Calculated properties

With GGA-PBEsol, we obtain for YTaGe (I4/mmm, No. 139) (at the lattice parameters of YZrGe) a density of states within about 0.2 eV of the Fermi level of 1.023 states/eV per atom. With GGA-PBEsol, we obtain for Fe2CoPd3Ni2 (R3m, No. 160) a density of states within about 0.2 eV of the Fermi level of 1.005 states/eV per atom, a spin polarisation near the Fermi level of -59.63 % and a largest spin moment on one atom of 2.826 μB. Calculations on Ni7Ga (I4/mmm, No. 139) with MACE-MPA-0 (machine-learned potential) yield a bulk modulus of 188 GPa. Calculations on AsOF (P21/c) with rev-vdW-DF2 yield a density of 3.796 g/cm³, a lattice constant b of 4.507 Å, a lattice constant c of 9.111 Å, a β of the conventional cell of 111.2 ° and a shortest distance from As to another atom of 1.809 Å. Calculations on Cu2RhAl3 (P4/mmm, No. 123) (at the lattice parameters of Ru2RhAl3) with WC yield a density of states within about 0.2 eV of the Fermi level of 0.331 states/eV per atom. Experiment gives C10H12N2 (P21/c) at ambient pressure a volume of 9.28 Å³/atom (298 K, diffraction). Calculations on C10H12N2 (P21/c) (at 2 GPa) with PET-OMat-S+D3(BJ) (machine-learned potential) yield a volume of 7.9 Å³ per atom. Calculations on Li2AgF3 (P-3m1, No. 164) (under 1.5 GPa pressure) with EV93 (remark: doubtful) yield a hole mass (harmonic mean over directions) of 3.163 m_e. With LDA+SOC, we obtain for Ru3Ge (Fm-3m, No. 225) (at the lattice parameters of Fe3Ge) a density of states within about 0.2 eV of the Fermi level of 1.300 states/eV per atom and a largest spin moment on one atom of 0.000 μB.